First-principles data

| crystal | space group | system | method | result | observed |
|---|---|---|---|---|---|
| Co1 Pt3 | C2/m | biaxial ε∥ = +1.2%, (001) plane | HSE06 | net magnetic moment 0.86 μB per atom | unstrained Co0.25Pt0.75 (Pm-3m): saturation moment per atom 0.61 μB |
| ordered InP0.4Sb0.6 | I-4m2 | - | r2SCAN | lowest optical phonon at the zone centre (negative if imaginary) 35.89 cm⁻¹ | - |